Calculated properties

At the r2SCAN meta-GGA level, Sn4Y9Se10 (space group Cmmm) shows a total magnetic moment per atom of 0.00 μ_B/atom. According to r2SCAN+rVV10, CuAg4I5 (space group I-4) has a density of 5.72 g cm⁻³, a ΔE vs. competing phases of 24 meV per atom and a crystal binding energy relative to isolated atoms of 2.64 eV atom⁻¹. In the lab, Ag0.8Cu0.2I (alloy, miersite, F-43m) shows a density of 5.64 g/cm³ (natural mineral, pycnometer). According to DFT (PBEsol), Rh2Te (space group Pnma) has a mean atomic volume of 16.5 A^3/atom. According to r2SCAN meta-GGA, ReNaN2 (space group P6_3/mmc) has a total magnetic moment per atom of 0.00 μ_B/atom. According to r2SCAN meta-GGA, the (01-13) surface of SiC (space group P-3m1) has an E_vac − E_F of 5.27 eV. As measured, SiC (4H, P63mc) has a work function of 4.5 eV. According to r2SCAN+rVV10, GaSiTe (space group R-3m) has a density of 4.69 g cm⁻³, a ΔE vs. competing phases of 25 meV per atom and a crystal binding energy relative to isolated atoms of 3.70 eV atom⁻¹. According to r2SCAN meta-GGA, Al14Zn3Ta2Ge (space group P4/nmm) has a principal plasma energy ratio ħω_p,mid/ħω_p,max of 1, a solar absorption efficiency of a flat surface of 22 %, a T_vis (daylight, 10 nm thick film) of 13 %, a plasmonic quality factor −ε_1/ε_2 at 633 nm of 0.79, an optical reflectivity at a wavelength of 633 nm of 75 % and a variation of reflectance R with polarisation at 633 nm of 10 points. At the r2SCAN meta-GGA level, the (11-20) surface of Cu15Zn8GeS24 (space group P3m1) shows a surface energy of 0.55 J/m². At the r2SCAN+rVV10 level, SnZnCs2Te4 (space group C2/c) shows a calculated E_g of 0.89 eV. According to HSE06 hybrid DFT, Bi2Pb2O7 (space group Ima2) has a calculated E_g of 1.51 eV. According to r2SCAN meta-GGA, InMg2AgS4 (space group Cm) has a mean atomic volume of 23.6 A^3/atom. At the r2SCAN+D4 level, V2HgO6 (space group Pbca) shows a mean atomic volume of 11.6 A^3/atom. Experimentally, it has a volume of 11.69 Å³/atom (293 K, diffraction). According to r2SCAN meta-GGA, Cu3Nb (space group Cmcm) has a G-modulus of 72 GPa and a Young's modulus of elasticity of 190 GPa. At the HSEsol level, CoAlB2O6 (space group R-3) shows a calculated E_g of 4.23 eV. At the r2SCAN meta-GGA level, Ba2TaO4 (space group I4/mmm) shows a smallest principal plasma frequency ħω_p of 2.44 eV, a principal plasma energy ratio ħω_p,mid/ħω_p,max of 1, a solar absorption efficiency of a flat surface of 57 %, a T_vis (daylight, 10 nm thick film) of 95 %, a plasmonic quality factor −ε_1/ε_2 at 633 nm of 0.00 and an optical reflectivity at a wavelength of 633 nm of 13 %. According to Boltzmann equation in PET-MAD, on a structure that the potential relaxed and DFT didn't, InSiSb (space group Imm2) (temperature: 300) has an average phonon thermal conductivity at room temperature from Boltzmann transport with an ML potential of 12.80 W/m-K, a largest principal value of the lattice thermal conductivity tensor at room temperature (machine learning interatomic potential, phonon BTE) of 16.07 W/m-K, a LTC in the most thermally resistive direction at room temperature from the phonon Boltzmann equation with MLIP force constants of 10.24 W/m-K, a ratio of κ_L along the most conductive direction to that along the least conductive at room temperature (Boltzmann transport, ML interatomic potential) of 1.57, an isotopically pure mean κ_L at room temperature (MLIP, BTE) of 12.94 W/m-K and a MLIP-predicted mean relative line width of the phonon modes at room temperature from the Peierls-Boltzmann equation of 0.60 %.